Computed values

With r2SCAN meta-GGA, we obtain for RbPbBiTeO₆ (Pmn2₁) a computed min. direct gap of 2.68 eV.
Calculations on InAl₂As₃ (Cc) with HSE06 hybrid DFT yield a computed min. direct gap of 2.04 eV.
Calculations on KSr₂La₂BiCu₃O₁₀ (P1̄) with r2SCAN meta-GGA yield a computed min. direct gap of 0.30 eV.
With HSE06 hybrid DFT, we obtain for SrCN2 (P63/mmc) a computed min. direct gap of 4.36 eV and a bandgap calculated with spin–orbit coupling (SOC) of 4.35 eV.
With HSE06 hybrid DFT, we obtain for Nb₂F₅ (Im3̄m) a computed min. direct gap of 1.84 eV.
Calculations on ordered BaGe₀.₅Si₁.₅ (Pnma) with HSE06 hybrid DFT yield a computed min. direct gap of 1.38 eV and a bandgap calculated with spin–orbit coupling (SOC) of 1.24 eV.
Calculations on Ag₃Si₃AsH₃I₃ (P1̄) with r2SCAN meta-GGA yield a computed min. direct gap of 1.33 eV.
Calculations on YSc₃Pt₄Sb₄ (P4̄3m) with HSE06 hybrid DFT yield a computed min. direct gap of 0.93 eV and a bandgap calculated with spin–orbit coupling (SOC) of 0.76 eV.
Calculations on Li₂V₇S₈ (P3̄m1) with HSE06 hybrid DFT yield a computed min. direct gap of 2.81 eV.
With HSE06 hybrid DFT, we obtain for Zn2(NH2)F3 (Amm2) a computed min. direct gap of 3.64 eV.
With r2SCANh, we obtain for BaMg₂Bi₂ (P3̄m1) a computed min. direct gap of 1.42 eV, a bandgap calculated with spin–orbit coupling (SOC) of 0.81 eV, a crystallographic density Dx of 5.87 g/cm^3 and a ΔE vs. competing phases of -105 meV atom⁻¹. In the lab, BaMg2Bi2 (P-3m1) shows a density of 5.95 g/cm³ (Al2CaSi2 type, X-ray density).
Calculations on ZnBeF4 (Pnma) with HSE06 hybrid DFT yield a computed min. direct gap of 7.83 eV.
Calculations on CsRbBa₃IrTa₃O₁₃ (Cmcm) with HSE06 hybrid DFT yield a computed min. direct gap of 1.99 eV.
Calculations on GeWO₄ (C2/m) with HSE06 hybrid DFT yield a computed min. direct gap of 1.62 eV and a bandgap calculated with spin–orbit coupling (SOC) of 1.13 eV.
Calculations on HfW₂O₈ (P2₁3) with HSE06 hybrid DFT yield a computed min. direct gap of 5.54 eV.
Calculations on MnTi₃O₈ (C2/m) with HSE06 hybrid DFT yield a computed min. direct gap of 3.47 eV, a crystallographic density Dx of 3.67 g/cm^3 and a ΔE vs. competing phases of 52 meV atom⁻¹.
With HSE06+D3, we obtain for LuBiO4 (I41/amd) a computed min. direct gap of 2.49 eV, a bandgap calculated with spin–orbit coupling (SOC) of 2.48 eV, a crystallographic density Dx of 8.47 g/cm^3 and a ΔE vs. competing phases of 230 meV atom⁻¹.
With HSE06 hybrid DFT, we obtain for cubic perovskite CsHgCl₃ a computed min. direct gap of 2.01 eV.
With HSEsol, we obtain for Cs₂Li₂SeS (Pmma) a computed min. direct gap of 3.27 eV, a bandgap calculated with spin–orbit coupling (SOC) of 3.19 eV, a crystallographic density Dx of 4.07 g/cm^3 and a ΔE vs. competing phases of 15 meV atom⁻¹.
Calculations on Ba3ScBi3 (Cmce) with HSE06 hybrid DFT yield a computed min. direct gap of 1.24 eV and a bandgap calculated with spin–orbit coupling (SOC) of 0.92 eV.
With HSE06 hybrid DFT, we obtain for Ba₂TiSnO₆ (Fm3̄m) a computed min. direct gap of 4.53 eV and a bandgap calculated with spin–orbit coupling (SOC) of 4.48 eV.
Calculations on GaAlO₃ (R3̄) with HSE06+D3 yield a computed min. direct gap of 6.44 eV, a bandgap calculated with spin–orbit coupling (SOC) of 6.31 eV, a crystallographic density Dx of 5.42 g/cm^3 and a ΔE vs. competing phases of 8 meV atom⁻¹. Experiment gives GaAlO3 (alloy, R-3c) a band gap of 6.45 eV (film, XPS energy-loss onset).
With r2SCAN+rVV10, we obtain for CdSiTe₃ (C2/m) (treated as non-magnetic) a computed min. direct gap of 1.53 eV.
Calculations on RaPo (Fm3̄m) with HSE06 hybrid DFT yield a computed min. direct gap of 2.21 eV and a bandgap calculated with spin–orbit coupling (SOC) of 1.40 eV.